Computed values

CdZn₄Se₅ in R3m, (0001)-plane biaxial strain: -1% | Stillinger-Weber (force field) | average volume per atom: 23.4 Å^3/atom
Y₅GaN₆ in P6̄m2 | GGA-PBEsol | average volume per atom: 16.0 Å^3/atom
CsLiVO₃ in Cmcm | PBE+U | average volume per atom: 17.4 Å^3/atom
HfVO₄ in Cmmm, under uniaxial strain of -0.8% in the [100] direction | SevenNet-0 (machine-learned potential) | average volume per atom: 11.5 Å^3/atom
Ga₅AsSb₄ in Imm2, under uniaxial strain of -1.5% in the [100] direction | GGA-PBE | average volume per atom: 28.5 Å^3/atom
Zn₈S₇Te in P3m1, under uniaxial strain of +1.2% in the [112̄0] direction | GGA-PBEsol | average volume per atom: 20.3 Å^3/atom
VSi in Fm3̄m | GGA-PBE | average volume per atom: 14.6 Å^3/atom
BaAgAs in P6₃/mmc, under uniaxial strain of +0.75% in the [0001] direction | TPSS | average volume per atom: 27.9 Å^3/atom [lab value: unstrained BaAgAs (P63/mmc): volume 27.32 Å³/atom (diffraction)]
calcium dichloride in Fm3̄m | PBE+D4 | average volume per atom: 25.0 Å^3/atom [lab value: CaCl2 (Pnnm): volume 28.09 Å³/atom (diffraction)]
BaGeO3 in R32 | GGA-PBE (remark: doubtful) | average volume per atom: 14.6 Å^3/atom
Hf₃ZrN₄ in Cmmm, pressure: 3 GPa | GGA-PBE | average volume per atom: 11.7 Å^3/atom
copper tantalum telluride in P4̄3m | LDA | average volume per atom: 24.1 Å^3/atom
spinel MgRh2O4 in Fd-3m | AM05 | average volume per atom: 11.2 Å^3/atom [lab value: volume 11.08 Å³/atom (diffraction)]
Cs4LiAgV2O8 in Cm, +1.5% uniaxial strain along [100] | GGA-PBEsol | average volume per atom: 19.4 Å^3/atom
rutile hafnium(IV) oxide, pressure: 9 GPa | r²SCAN | average volume per atom: 12.0 Å^3/atom [lab value: HfO2 (P21/c) at ambient pressure: volume 11.53 Å³/atom (diffraction)]
LaTi2BiO6 in R32 | r²SCAN | average volume per atom: 12.2 Å^3/atom